Computed values

SevenNet-0 (machine-learned potential) predicts that NNiSiSr in P4/nmm, No. 129 (remark: doubtful: it relaxed to a cell whose proportions differ from the given one's by over 8%; without LO-TO splitting) has a highest Γ-point phonon frequency of 749 cm-1. DFT (PBEsol) gives YNi2 in Fd-3m (remark: without LO-TO splitting) a highest Γ-point phonon frequency of 265 cm-1. HSE06 hybrid DFT gives InLuSe₂ in R3m, No. 160 ((0001) in-plane biaxial strain of +0.5%) (remark: without LO-TO splitting) a highest Γ-point phonon frequency of 165 cm-1. r2SCAN meta-GGA predicts that Cr₂Ni in Fmmm, No. 69 (remark: without LO-TO splitting) has a highest Γ-point phonon frequency of 337 cm-1. r2SCAN meta-GGA predicts that Ag₄InSn in P4/mmm, No. 123 (remark: without LO-TO splitting) has a highest Γ-point phonon frequency of 138 cm-1. HSE06 hybrid DFT gives rock-salt TiN in Fm-3m (-1% biaxial strain in the (111) plane) (remark: without LO-TO splitting) a highest Γ-point phonon frequency of 566 cm-1. r2SCAN meta-GGA predicts that zinc-blende AlAs in F4̄3m, No. 216 (remark: without LO-TO splitting) has a highest Γ-point phonon frequency of 358 cm-1. Measurements on it find a highest zone-centre phonon of 363 cm⁻¹ (zinc blende, Raman). DFT-LDA gives O₄SiTi in F4̄3m, No. 216 (remark: without LO-TO splitting) a highest Γ-point phonon frequency of 1092 cm-1. r2SCAN meta-GGA gives As₄Ga₃In₂Sb in Cm, No. 8 (remark: without LO-TO splitting) a highest Γ-point phonon frequency of 252 cm-1. DFT (PBEsol) gives Ag₂NaRbTe₂ in P3̄m1, No. 164 (remark: without LO-TO splitting) a highest Γ-point phonon frequency of 161 cm-1. SevenNet-l3i5 (machine-learned potential) gives K₃PS₃ in R3m, No. 160 (remark: without LO-TO splitting) a highest Γ-point phonon frequency of 387 cm-1. SevenNet-l3i5 (machine-learned potential) predicts that CuLi₂ in I4/mmm, No. 139 (in the Ag₂Cu lattice) (remark: without LO-TO splitting) has a highest Γ-point phonon frequency of 254 cm-1. r2SCAN meta-GGA predicts that AgCu₂PS₄ in Pmn2₁, No. 31 (ε_[010] = +2.4%, uniaxial) (remark: without LO-TO splitting) has a highest Γ-point phonon frequency of 498 cm-1. PET-OMat-S+D3(BJ) (machine-learned potential) gives AgLiS in Cmme, No. 67 (remark: without LO-TO splitting) a highest Γ-point phonon frequency of 418 cm-1. DFT (PBEsol) gives Na2AcLuS4 in P2/m (remark: without LO-TO splitting) a highest Γ-point phonon frequency of 275 cm-1. MACE-MPA-0 (machine-learned potential) predicts that O₆PbTa₂ in P4/mmm, No. 123 (remark: without LO-TO splitting) has a highest Γ-point phonon frequency of 857 cm-1.